Pd9AlSn2 intermetallic [P-3m1]
functional: HSE06 hybrid DFT
calculated band-gap energy: 0.0 eV

L12 Ni3Fe [Pm-3m], -2% uniaxial strain along [110]
functional: DFT-LDA
net spin moment: 1.1 μB/atom
lab value: unstrained Ni3Fe (Pm-3m): saturation moment per atom = 1.183 μB (magnetic induction)

half-Heusler TiRhSb [F-43m]
functional: r2SCAN meta-GGA
atomic volume: 19 Å³/atom

lanthanum cobalt nickel phosphide LaCoNiP2 [I-4m2]
functional: HSE06 hybrid DFT
lowest zone-centre optic mode frequency (negative when imaginary): 128.0 cm-1

ordered MgSn0.5Ge0.5P2 [I-4]
functional: r2SCAN meta-GGA
calculated minimum direct band gap: 1.901 eV

Fe2GaB2 [P2/m]
functional: r2SCAN meta-GGA
atomic volume: 9 Å³/atom

W3Te5Se [Cm], on the lattice of W3Te5S
functional: DFT-LDA
calculated minimum direct band gap: 1.140 eV

TiMoCo2 intermetallic [Cmmm]
functional: MACE-MPA-0 (machine-learned potential)
shear modulus (VRH average): 61.66 GPa
Hill-averaged Young's modulus: 167.9 GPa
polycrystalline Poisson's ratio ν (Hill average): 0.361
longitudinal wave velocity of the polycrystalline aggregate: 5.856 km s⁻¹
polycrystalline transverse sound velocity: 2.728 km s⁻¹
θ_D^el: 387.9 K